Computed values

DFT (PBEsol) predicts that the (110) facet of Al3Co2Rh (space group No. 123) (6.1 Å thick film) (remark: doubtful) has a magnetic moment of 0.0 μB/atom.
DFT (PBEsol) gives the (010) facet of BiTeS (space group No. 12) (4.3 Å thick film) a CBM depth below vacuum of 4.2 eV.
r2SCAN meta-GGA predicts that a neutral Co-on-Fe antisite in Ti2FeCoSb2 (space group P-4m2) (24-atom cell) has an average outward breathing displacement of the defect's nearest neighbours of -0.017 Å and a maximum atomic displacement in the host lattice of 0.024 Å.
r2SCAN+D4 gives the (100) facet of Sr2As (space group No. 139) (9.5 Å thick film) a work function Φ of 2.4 eV.
BEEF-vdW gives the neutral N vacancy (V_N) (site 1 of 5) in WTa5CN5 (space group No. 6) (vs. pure elements, 24 atoms/cell) (remark: doubtful: it includes the strain energy of another functional's geometry) a formation energy of 2.7 eV.
rVV10 predicts that W substituting for Mo in Rb3NaMo2O8 (space group P-3m1) (1 in 6) has a calculated largest gap near E_F of 4.609 eV and a calculated electronic gap between occupied and empty levels of 4.609 eV. In the lab, undoped Rb3NaMo2O8 (P-3m1) shows an optical gap of 4.84 eV (UV-vis-NIR diffuse reflectance edge).
HSE12s gives Al2Ga2Mg (space group No. 139) (remark: doubtful) a N(E) within ~0.4 eV of E_F of 0.242 states/eV per atom.
r2SCAN meta-GGA gives the neutral Sr vacancy (V_Sr) in TiZrSr2O6 (space group No. 87) (30-site supercell) a net spin magnetic moment per cell of 1.997 μB and a highest spin magnetic moment among all atomic sites of 0.150 μB.
MACE-MPA-0 (machine-learned potential) gives the (100) facet of Al5Pd2Zr (space group No. 139) (4.1 Å thick film) a surface energy σ of 1.5 J/m^2.
SevenNet-l3i5 (machine-learned potential) predicts that SnGeSeTe (space group No. 160) (remark: without LO-TO splitting) has a highest Γ-point phonon frequency of 163 cm-1.
DFT (PBEsol) gives the (100) facet of MnInF3 (space group No. 40) (8.1 Å thick film) (remark: not the ground state) a surface energy σ of 0.2 J/m^2.
HSE06 hybrid DFT predicts that a Ga-on-Ge substitution (Ga_Ge) (site 1 of 3) in Ge3Si3C4 (space group No. 44) (1 out of 15) has a substitutional energy of -1.0 eV.
PBEsol+SOC predicts that LaPdGa2Al4 (space group P4/mmm) has a cell volume per atom of 19 Å^3/atom.
r2SCAN meta-GGA predicts that AlAu6Pd2 (space group No. 12) has a N(E) within ~0.2 eV of E_F of 0.297 states/eV per atom.
DFT (PBEsol) gives Zn5MnHf6 (space group No. 71) a N(E) within ~0.4 eV of E_F of 0.485 states/eV per atom, a Hill shear modulus of 55.69 GPa, a Hill-averaged Young's modulus of 146.7 GPa, a Poisson's ratio (Voigt–Reuss–Hill average) of 0.317, a speed of sound (longitudinal, polycrystalline) of 4.190 km s⁻¹ and a polycrystalline transverse sound velocity of 2.167 km s⁻¹.
r2SCAN+SOC gives neutral antisite Zn on the Hg sublattice (Zn_Hg) in Zn3Hg2Se5 (space group No. 8) (vs. pure elements, 30 atoms/cell) (remark: doubtful: it includes the strain energy of another functional's geometry) a formation energy of -1.0 eV.
DFT (PBEsol) gives the neutral Ba vacancy (V_Ba) in SnCu4Ba2Sb3 (space group No. 115) (30-site supercell) a N(E) within ~0.4 eV of E_F of 0.393 states/eV per atom.
TASK gives RhRb4O4 (space group No. 12) (remark: doubtful) a hole effective mass (harmonic mean over directions) of 7.429 m₀.
HSE06 hybrid DFT predicts that neutral antisite Mg on the Sn sublattice (Mg_Sn) (site 1 of 2) in HgSn2MgSe4 (space group No. 10) (vs. pure elements, 32 atoms/cell) (remark: doubtful: it includes the strain energy of another functional's geometry) has a formation energy of -2.0 eV.
LAK gives pyrite-type IrO2 a N(E) within ~0.4 eV of E_F of 0.641 states/eV per atom.
r2SCAN meta-GGA gives the (100) facet of CrNb2TaN2 (space group No. 129) (4.6 Å thick film) a work function Φ of 3.9 eV.
r2SCAN+D3(BJ)-ATM predicts that a neutral H interstitial defect (H_i) in CuSrO6I (space group No. 149) (27-site supercell) has a calculated electronic gap between occupied and empty levels of 0.310 eV.
r2SCAN meta-GGA gives the neutral Al vacancy (V_Al) in AlZr2C (space group No. 166) (28-site supercell) a N(E) within ~0.4 eV of E_F of 0.395 states/eV per atom.
HSEsol gives RhNaRb2Cl6 (space group No. 164) a calculated bandgap of 3.5 eV.
HSE06 hybrid DFT gives a neutral Sb vacancy (site 2 of 4) in InAlPSb (space group P1) (32-atom cell) a calculated electronic gap between occupied and empty levels of 0.000 eV.
PET-OMat-S (machine-learned potential) predicts that Ga substituting for Si (site 2 of 2) in Sn3Si3N8 (space group C2) (1 in 6) has a substitutional energy of 1.9 eV.
PET-OMat-S (machine-learned potential) gives AuPd5 (space group No. 65) a cell volume per atom of 16 Å^3/atom.
HSE06 hybrid DFT predicts that Cu2B2S2TeSe (space group No. 5) has a Hill shear modulus of 49.88 GPa, a Hill-averaged Young's modulus of 126.8 GPa, a mixing enthalpy with respect to I212121 CuBSSe and I212121 CuBSTe of 8.994 meV/atom, a Poisson's ratio (Voigt–Reuss–Hill average) of 0.271, a speed of sound (longitudinal, polycrystalline) of 5.500 km s⁻¹ and a polycrystalline transverse sound velocity of 3.083 km s⁻¹.
HSE06 hybrid DFT gives the (001) facet of Cd2SiO4 (space group No. 70) (8.9 Å thick film) a calculated lowest direct band-gap energy E_dir of 2.822 eV.
DFT (PBEsol) gives the (100) facet of La3B2N4 (space group No. 71) (5.4 Å thick film) (remark: doubtful: the cells may differ in a second way, such as a distortion that only some of them made, so their differences needn't come from the stated change) a work function Φ of 3.0 eV.
HSE06 hybrid DFT gives the neutral Y vacancy (V_Y) in Zn3PdY3Ge2 (space group No. 157) (54-site supercell) a N(E) within ~0.4 eV of E_F of 0.322 states/eV per atom.
DFT (PBEsol) gives the (11-20) facet of NiTeS2 (space group No. 166) (3.4 Å thick film) a surface energy σ of 0.3 J/m^2.